First-principles data

CuAlO$_2$ (P4mm, #99); LDA; V/N: 10 Å³/atom; vs experiment: CuAlO2 (R-3m): volume 10.04 Å³/atom (diffraction)